Computed values

Within DFT (PBE), TcN (P6_3/mmc) is found to have a volume per atom of 9.7 Å³ per atom.
Within DFT (PBE), fcc Sb (Fm-3m) is found to have a volume per atom of 27.4 Å³ per atom. In the lab, it shows a volume of 24.49 Å³/atom (diffraction).
Within DFT-LDA, ScInN2 (Pmn21) is found to have a volume per atom of 14.5 Å³ per atom.
Ti5WC3 (Cm) was studied in PET-MAD-S 1.6 (machine-learned potential), where its volume per atom equals 12.9 Å³ per atom.
Within SevenNet-l3i5 (machine-learned potential), Zr2PtCu (P4/mmm) is found to have a volume per atom of 18.2 Å³ per atom.
Cu2MgSiO4 (P-3m1) (at 6 GPa) was studied in SevenNet-0 (machine-learned potential), where its volume per atom equals 10.4 Å³ per atom.
Within PW91, Co4N (Pm-3m) is found to have a volume per atom of 10.3 Å³ per atom.
Within DFT (PBEsol), IrAl3 (R-3m) (-1.6% axial strain in the [1-100] direction) is found to have a volume per atom of 14.9 Å³ per atom.
BaSrRu2O6 (Imm2) (under biaxial strain of -0.8% in the (001) plane) was studied in MACE-MPA-0 (machine-learned potential), where its volume per atom equals 12.9 Å³ per atom.
Bi2Te2S (R-3m) (+0.8% biaxial strain in the (0001) plane) was studied in PBE+D3(BJ), where its volume per atom equals 30.7 Å³ per atom. Experiment gives unstrained Bi2Te2S (R-3m) a volume of 32.48 Å³/atom (diffraction).
Pb3C2Ge (P3m1) was studied in DFT (r2SCAN), where its volume per atom equals 23.0 Å³ per atom.
Within DFT (PBEsol), cubic BaZrO3 (Pm-3m) is found to have a volume per atom of 14.6 Å³ per atom. In experiments on it, the volume is 14.73 Å³/atom (diffraction).
Within DFT (PBEsol), TiV2NbO8 (Pm) is found to have a volume per atom of 16.4 Å³ per atom.
ZnSiO3 (C2/m) (under biaxial strain of -1.6% in the (010) plane) was studied in CHGNet 0.3.0 (machine-learned potential), where its volume per atom equals 9.6 Å³ per atom. In the lab, unstrained ZnSiO3 (C2/c) shows a volume of 11.05 Å³/atom (diffraction).
Sr2ScNbO6 (Amm2) was studied in DFT (PBEsol), where its volume per atom equals 13.2 Å³ per atom.
GeZn3O4 (P4/mmm) was studied in MACE-MPA-0 (machine-learned potential), where its volume per atom equals 11.2 Å³ per atom.
Fe4Co3Pt (P4/mmm) was studied in PET-OMat-S (machine-learned potential), where its volume per atom equals 12.2 Å³ per atom.
Within DFT (PBE), Mn2FeCoP2 (Pmc2_1) is found to have a volume per atom of 11.3 Å³ per atom.
ordered Ga0.75Al0.25As (P3m1) was studied in SevenNet-l3i5 (machine-learned potential), where its volume per atom equals 23.8 Å³ per atom.
Ga3Al3N5P (P3m1) was studied in DFT (PBE), where its volume per atom equals 12.5 Å³ per atom.
Within MACE-MPA-0 (machine-learned potential), ZrSi4N5 (R-3m) is found to have a volume per atom of 11.3 Å³ per atom.
Within DFT-LDA, LiFeF3 (Cmc2_1) (under biaxial strain of +2.4% in the (001) plane) is found to have a volume per atom of 10.0 Å³ per atom.
Mg3S2Se (P3m1) was studied in DFT (PBEsol), where its volume per atom equals 23.7 Å³ per atom.
Within MACE-MPA-0+D3(BJ) (machine-learned potential), In3AlSb2As2 (C2) (+0.8% biaxial strain in the (100) plane) is found to have a volume per atom of 30.0 Å³ per atom.